Computed values

At the PET-OMat-S (machine-learned potential) level, Hf2Zr2CN3 in C2/m (superlattice with 2/2 periodicity) shows an elastic Debye temperature of 544.1 K.

According to PBEsol, TiAlW4 in Cmmm (1 + 1 superlattice) has a formation energy of -0.01 eV per atom.

At the rev-vdW-DF2 level, a 2D sheet of MoTe2 (molybdenum ditelluride) (180°-twisted bilayer, Te-on-Te stacking) shows a calculated band gap of 1.11 eV.

According to PBE, Sc2AlN3 in Immm has a formation energy of -1.58 eV per atom.

At the rSCAN level, NaAgSe in P4/nmm (superlattice with 1/1 periodicity) (remark: doubtful: it includes the strain energy of another functional's geometry) shows a formation energy of -0.64 eV per atom.

At the r2SCAN level, YScAl2N4 in Cm shows a mean electron effective mass of 0.40 electron masses.

At the rev-vdW-DF2 level, a 2D sheet of SnBiSbTe4 (two stacked monolayers, same orientation, tellurium above deeper-lying tellurium) shows a calculated band gap of 0.44 eV.

According to RPBE, MAX-phase Ti2GaC has a density of states within about 0.4 eV of the Fermi level of 0.373 states/eV per atom.

According to PBEsol, SnPbSSe in P3m1 (superlattice with 3/3 periodicity) has a formation energy of -0.43 eV per atom.

According to PBEsol+U, MnNF in Cmmm has a net magnetic moment of 1.00 μB per atom.

According to SevenNet-l3i5 (machine-learned potential), Zr4H7O in P-43m has a formation energy of -0.76 eV per atom.

According to PET-OMAD-S+D3(BJ) (machine-learned potential), a sheet of GaS (two layers, parallel, S over Ga) has a binding energy of the two layers of 0.433 J/m².

At the PBE level, ZrNbCN in Pmm2 (2 + 2 superlattice) shows a mean distance from C to its 6 nearest neighbours of 2.253 Å.

At the LDA level, a 2D sheet of GaSe (gallium(II) selenide) (double layer, 180° relative rotation, Se facing a hollow of the other layer) shows a binding energy of the two layers of 0.144 J/m².

According to GLLB-SC, BaSrTi2O6 (BST50) in P4/mmm (superlattice with 1/1 periodicity) (remark: doubtful) has a hole mass (harmonic mean over directions) of 1.140 m_e.

At the PBE level, Ta2MoCo in Fm-3m shows a net magnetic moment of 0.24 μB per atom.

At the PET-OMAD-S (machine-learned potential) level, ScVSiGe in P21 (superlattice with 2/2 periodicity) shows a bulk modulus of 127 GPa.

At the PBEsol level, ZrSnGeSiO8 in Pm (superlattice with 1/1 periodicity) shows a hole mass (harmonic mean over directions) of 1.657 m_e.

In the lab, FeCO3 (R-3c) shows a volume of 9.77 Å³/atom (diffraction). At the CHGNet 0.3.0 (machine-learned potential) level, siderite (ferrous carbonate) shows a volume of 10.2 Å³ per atom.

According to PET-OMAD-S+D3(BJ) (machine-learned potential), Zn4TeSeS2 in P-4m2 (superlattice with 3/3 periodicity) has a volume of 21.3 Å³ per atom.

When Mg2Si (Fm-3m) is measured, the formation enthalpy is -0.2197 eV/atom (cubic). At the PET-MAD-S 1.6 (machine-learned potential) level, antifluorite magnesium silicide shows a formation energy of -0.21 eV per atom.

According to PBE+D3(BJ), a sheet of BiSbTe3 (two layers, parallel, Te over a deeper Te) (remark: doubtful) has an electron affinity of 4.40 eV.

According to HSE06@PBE, a 2D sheet of PbBr2 (lead(II) bromide) (2L, θ = 180°, Br atop Pb) has an electron affinity of 4.01 eV.

At the r2SCAN level, a 2D sheet of MoSe2 (molybdenum diselenide) (bilayer, parallel stacking, Se over Se) shows an electron affinity of 3.95 eV.